DFT results

tetragonal ordered Ta0.5Nb0.5Co3 in P4/mmm
functional: GGA-PBEsol
average DOS within approximately ±0.2 eV of the Fermi level: 0.988 states/eV per atom

InGa2AlO6 in Cm
functional: MACE-MPA-0+D3(BJ) (machine-learned potential)
V/N: 11.2 Å³/atom

tetragonal K3Re2OBr10 in I4/mmm, [001] axis strained uniaxially by -1%
functional: GGA-PBE
maximum atom-resolved spin moment: 0.969 Bohr magnetons

GaAl3N4 in R-3m, +0.75% biaxial strain in the (11-20) plane
functional: MACE-MPA-0 (machine-learned potential)
V/N: 8.8 Å³/atom

4H-Ge in P63/mmc, at 1.5 GPa
functional: GGA-PBE
length of lattice vector a: 4.042 Å
unit-cell edge length c: 13.24 Å
theoretical density: 5.150 g/cm^3
mean NN distance: 2.473 Å
shortest Ge–X distance (X in the first shell): 2.470 Å
longest center-to-vertex distance in the Ge coordination polyhedron: 2.493 Å
measured: Ge (4-layer polytype, P63/mmc) at ambient pressure: a = 3.99, c = 13.107 Å (powder X-ray diffraction refinement); Ge (diamond, Fd-3m) at ambient pressure: density = 5.36 g/cm³ (293 K)

monoclinic SnPbSi in Cm
functional: PET-OMAD-S (machine-learned potential)
frequency of the lowest Γ-point optical mode (negative values denote imaginary frequencies): 31.84 cm-1

monoclinic Ti2HfMoC4 in C2/m
functional: GGA-PBEsol
V/N: 10.5 Å³/atom

CuGaO2 in P3m1
functional: r2SCAN+D3(BJ)-ATM
average DOS within approximately ±0.2 eV of the Fermi level: 0.336 states/eV per atom
average vF: 1.394 10⁵ m/s
spin polarization ratio near the Fermi energy: -53.00 %
maximum atom-resolved spin moment: 0.131 Bohr magnetons

SnGe in P63/mmc, at 4.5 GPa
functional: GFN1-xTB (tight binding)
ΔH relative to the zinc blende (B3) phase: -336.9 meV per atom

orthorhombic TlSbS3 in Pnma
functional: r²SCAN
theoretical density: 5.630 g/cm^3
mean NN distance: 2.607 Å
length of lattice vector a: 8.849 Å
cell length b: 3.732 Å
unit-cell edge length c: 15.09 Å
average Sb-site bond length (6 nearest neighbors): 2.551 Å

Si2AsP, sheet, -2% biaxial strain in its plane
functional: GGA-PBE
mean NN distance: 2.297 Å
distance between the outermost atomic planes: 4.878 Å
shortest Si–X distance (X in the first shell): 2.260 Å
longest center-to-vertex distance in the Si coordination polyhedron: 2.417 Å

HfZrO4 in P21/m
functional: rev-vdW-DF2
remark: doubtful
hole effective mass (harmonic mean over directions): 1.420 m0

Ga3Al2P4As in Cm, +2% uniaxial strain along [001]
functional: GFN1-xTB (tight binding)
V/N: 22.4 Å³/atom

monoclinic ordered MoSe0.75Te1.25 in Pm
functional: LDA
hole effective mass (harmonic mean over directions): 1.212 m0

t-ZrO2, biaxially strained by -1.5% in the (100) plane
functional: GGA-PBE
energy difference ΔE with respect to the unstrained lattice: 4.595 meV per atom
average of the two in-plane principal stresses (tension taken as positive): -4.083 GPa

MgZnSi2O6 in R3, +1.5% biaxial strain in the (10-10) plane, other dimensions held
functional: GGA-PBEsol
remark: doubtful
hole effective mass (harmonic mean over directions): 2.540 m0

YTaO4 in P-4m2
functional: mBJ
computed smallest valence-to-conduction band gap at the same k-point: 4.192 eV
measured: YTaO4 (C2/c): optical gap = 5.0 eV (single crystal, absorption edge from Tauc plots of polarized transmittance)

PbGa in I-4m2
functional: GGA-PBE
V/N: 26.7 Å³/atom

Ga3TeSeS, two-dimensional structure, under an in-plane biaxial strain of +1.5%
functional: LDA
computed smallest valence-to-conduction band gap at the same k-point: 1.705 eV

orthorhombic Ti4AgCu3 in Amm2, biaxially strained by -1% in the (001) plane
functional: GGA-PBE
average DOS within approximately ±0.2 eV of the Fermi level: 0.628 states/eV per atom
energy difference ΔE with respect to the unstrained lattice: 1.249 meV per atom
average of the two in-plane principal stresses (tension taken as positive): -1.339 GPa

TaNb2AsO10 in P4mm
functional: GGA-PBEsol
E_form: -2.24 eV atom⁻¹

orthorhombic Pt10Tl2AsP in Pmmm
functional: GGA-PBEsol
length of lattice vector a: 3.988 Å
cell length b: 7.111 Å
unit-cell edge length c: 7.977 Å
theoretical density: 18.10 g/cm^3
mean NN distance: 2.551 Å
shortest Pt–X distance (X in the first shell): 2.421 Å

VNbCB in R3m, +3% uniaxial strain along [0001], other dimensions held
functional: GGA-PBE
mean NN distance: 2.183 Å
shortest C–X distance (X in the first shell): 2.152 Å
longest center-to-vertex distance in the C coordination polyhedron: 2.232 Å

rhombohedral C in R-3m, biaxially strained by +2% in the (0001) plane
functional: rev-vdW-DF2
length of lattice vector a: 2.518 Å
unit-cell edge length c: 20.41 Å
theoretical density: 2.137 g/cm^3
mean NN distance: 1.454 Å
shortest C–X distance (X in the first shell): 1.454 Å
longest center-to-vertex distance in the C coordination polyhedron: 1.454 Å
measured: unstrained C (phase not stated): density = 3.5 g/cm³ (293 K, higher of two allotrope values)